Calculated properties

Task: estimate the GGA-PBE result for Ti3Ca2BaO9 (space group Cmmm, orthorhombic) (remark: without LO-TO splitting).
Answer: highest-frequency Γ mode without LO–TO splitting 799 cm-1

Q: What does GGA-PBEsol give for Ga3Sc3YN7 (space group R3m, rhombohedral)?
A: The average electron effective mass is 0.35 m_0.

Q: What does GFN1-xTB (tight binding) give for SiGe (space group P3m1) (+2.25% shear strain between [1-100] and [0001])?
A: The elastic strain energy is 1.192 meV atom⁻¹ and the shear stress component is 0.727 GPa.

Q: What does r²SCAN give for PbHfSr2O6 (space group Fm-3m, cubic)?
A: The volume per atom is 14 Å3/atom.

Task: estimate the PW91 result for PbCaTi2O6 (space group I-42m) (remark: doubtful).
Answer: average electron effective mass 0.86 m_0

Q: What does RPBE give for TiSi2O6 (space group C2, monoclinic) (keeping the Si2GeO6 lattice) (remark: doubtful)?
A: The average electron effective mass is 4.55 m_0.

Q: What does r²SCAN give for CoSb2 (cobalt diantimonide) (space group Pa-3, cubic) (remark: doubtful: it includes the strain energy of another functional's geometry)?
A: The energy relative to the Pnnm phase is 173.5 meV atom⁻¹.

Q: What does LDA give for NiCoFe (space group Imm2, orthorhombic) (under uniaxial strain of +3% in the [010] direction, other dimensions fixed)?
A: The mean nearest-neighbour distance is 2.395 angstrom, the shortest Co–neighbor distance in the first coordination shell is 2.395 angstrom and the maximum first-shell Co–neighbour separation r_max is 2.478 angstrom.

Q: What does PBE+D3(BJ) give for AlB5N5Sb (space group Cm)?
A: The volume per atom is 13 Å3/atom.

Task: estimate the GGA-PBE result for rock-salt NaBr (space group Fm-3m) (+0.75% biaxial strain in the (111) plane).
Answer: elastic strain energy 0.157 meV atom⁻¹ and average of the two in-plane principal stresses (tension taken as positive) 0.257 GPa

Q: What does GGA-PBEsol give for ZrHf4CN4 (space group R3m, rhombohedral)?
A: The density of states N(E) averaged over approximately EF ± 0.2 eV is 0.312 states/eV per atom.

Q: What does GGA-PBE give for MoCaPb2O6 (space group Fm-3m, cubic) (keeping the Ba2CaMoO6 lattice)?
A: The computed electronic band gap is 1.7 eV.

Q: What does LDA give for Sc2Ge2Te5 (space group P-3m1, trigonal) (at 8 gigapascals) (remark: doubtful: the gap is so narrow that the bands may be crossed or inverted)?
A: The computed direct gap Eg,dir is 0.423 eV.

Task: estimate the GGA-PBE result for VPb2ScO6 (space group P4/mmm, tetragonal).
Answer: volume per atom 13 Å3/atom

Task: estimate the revPBE result for MoHfLi2O6 (space group R3, rhombohedral) ((0001) in-plane biaxial strain of -0.8%).
Answer: elastic strain energy 1.238 meV atom⁻¹ and average of the two in-plane principal stresses (tension taken as positive) -2.148 GPa

Task: estimate the r²SCAN result for hexagonal nickel nitride ((0001) in-plane biaxial strain of +2%).
Answer: volume per atom 10 Å3/atom

Q: What does HSE06@PBE give for Be4TeSe3 (space group P-43m, cubic)?
A: The computed electronic band gap is 2.8 eV.

Q: What does GGA-PBEsol give for NiNa5SO2 (space group P4/mmm, tetragonal)?
A: The E_form is -1.1 eV per atom.

Task: estimate the r²SCAN result for ZnS (zinc sulphide) (space group P6_3mc, hexagonal) ((0001) in-plane biaxial strain of -1.6%).
Answer: elastic strain energy 5.257 meV atom⁻¹ and average of the two in-plane principal stresses (tension taken as positive) -2.647 GPa

Task: estimate the r2SCAN+D3(BJ) result for a 2D slab of BN (boron nitride).
Answer: lowest zone-center optical phonon frequency (negative if imaginary) 828.9 cm-1

Q: What does PBE+D3(BJ) give for WMoS3Se (space group P3m1) (+2% biaxial strain in the (0001) plane, other dimensions held)?
A: The static εr is 13.

Task: estimate the PBE+D3(BJ) result for TiHfI8 (space group P2, monoclinic).
Answer: E_form -1.2 eV per atom

Task: estimate the r²SCAN result for Hf2CaSr2O7 (space group I4mm, tetragonal) (at 1.5 gigapascals).
Answer: average electron effective mass 0.52 m_0

Task: estimate the GGA-PBEsol result for Co3BN3 (space group P4/mmm, tetragonal) (remark: not the ground state).
Answer: computed electronic band gap 0.0 eV

Task: estimate the MACE-MPA-0 (machine-learned potential) result for CoMnP (space group Pnma, orthorhombic) ((001) in-plane biaxial strain of -1.5%).
Answer: elastic strain energy 4.505 meV atom⁻¹ and average of the two in-plane principal stresses (tension taken as positive) -4.332 GPa

Task: estimate the GGA-PBEsol result for In3CoLu2 (space group P6_3/mmc, hexagonal) (opposite spins on successive (0001) layers).
Answer: volume per atom 21 Å3/atom

Q: What does rSCAN give for Cu2ClI (space group P3m1, trigonal)?
A: The average electron effective mass is 0.25 m_0.

Q: What does GGA-PBE give for BiAlPd4Y4 (space group P4/m, tetragonal)?
A: The density of states N(E) averaged over approximately EF ± 0.2 eV is 0.569 states/eV per atom.

Q: What does GGA-PBEsol give for ZnCd2Pt (space group P4/mmm, tetragonal) (+2% uniaxial deformation along [001])?
A: The unit cell dimension a is 3.452 angstrom, the c lattice constant is 5.773 angstrom, the volumetric mass density is 11.72 g cm⁻³, the mean nearest-neighbour distance is 2.832 angstrom, the shortest Pt–neighbor distance in the first coordination shell is 2.828 angstrom and the maximum first-shell Pt–neighbour separation r_max is 2.887 angstrom.

Task: estimate the GGA-PBE result for ScIn3N4 (space group Cm) (+2.4% biaxial strain in the (001) plane, other dimensions held).
Answer: computed direct gap Eg,dir 0.650 eV

Task: estimate the GGA-PBE result for InPS4 (space group I-4, tetragonal) (at 2 gigapascals).
Answer: computed electronic band gap 2.3 eV
Measurements on InPS4 (I-4) at ambient pressure find a band gap of 3.44 eV.

Task: estimate the GGA-PBE result for NiBrI (space group R3m, rhombohedral) ((0001) plane strained biaxially by +3%, remaining dimensions unchanged).
Answer: highest spin magnetic moment among all atomic sites 1.273 Bohr magnetons